{"compound": "K2CdBr2Cl2", "space_group": "C2/m", "system": "-2.25% biaxial strain in the (001) plane", "method": "HSE06", "cell volume per atom [A^3/atom]": 30.6}
{"compound": "Zr3Ge", "space_group": "Pm-3m", "system": "on the lattice of Ti3Ge", "method": "mBEEF", "density of states N(E) averaged over approximately EF ± 0.2 eV [states/eV per atom]": 0.921, "Fermi velocity averaged over the Fermi surface [10⁵ m/s]": 4.595}
{"compound": "GaSe", "space_group": "Fm-3m", "method": "PBEsol+SOC", "density of states N(E) averaged over approximately EF ± 0.2 eV [states/eV per atom]": 0.415, "Fermi velocity averaged over the Fermi surface [10⁵ m/s]": 9.867}
{"compound": "InCu3", "space_group": "P-6m2", "method": "r2SCAN", "remark": "doubtful", "density of states N(E) averaged over approximately EF ± 0.2 eV [states/eV per atom]": 0.250}
{"compound": "Sn2GeSi7", "space_group": "R3m", "method": "SCAN+rVV10", "remark": "doubtful: the gap is so narrow that the bands may be inverted", "reciprocal of the direction-averaged inverse hole effective mass [m_0]": 0.169}
{"compound": "Hf2TiIr9", "space_group": "P-3m1", "method": "PBEsol", "density of states N(E) averaged over approximately EF ± 0.4 eV [states/eV per atom]": 0.700, "G_VRH [GPa]": 168.0, "VRH-averaged elastic modulus E [GPa]": 428.2, "highest Γ-point phonon frequency of the simulation cell [1/cm]": 243.4, "mixing energy relative to TiIr3 and HfIr3 in the Pm-3m structure [meV per atom]": 8.935, "Poisson's ratio (Voigt–Reuss–Hill average)": 0.274}
{"compound": "Mg2Zn3Se5", "space_group": "R3m", "method": "r2SCAN", "cell volume per atom [A^3/atom]": 24.1}
{"compound": "BaCa3Zn4Ge4", "space_group": "C2/m", "method": "PET-OMat-S (machine-learned potential)", "ΔEf [eV atom⁻¹]": -0.50}
{"compound": "LiZrIn6", "space_group": "P4/mmm", "method": "PET-MAD-S 1.6 (machine-learned potential)", "cell volume per atom [A^3/atom]": 22.2}
{"compound": "AgMn2GaTe4", "space_group": "I-42m", "system": "on the lattice of AgMn2InTe4", "method": "LDA", "maximum local spin moment [μ_B]": 4.037}
{"compound": "orthorhombic CuGeO3", "space_group": "Pmma", "system": "-1% biaxial strain in the (001) plane", "method": "MACE-MPA-0+D3(BJ) (machine-learned potential)", "remark": "not the ground state", "cell volume per atom [A^3/atom]": 11.9, "experiment": "unstrained CuGeO3 (Pmma): volume 11.98 Å³/atom (diffraction)"}
{"compound": "IrNiSn4", "space_group": "R-3m", "method": "HSE12s", "bulk modulus [GPa]": 113}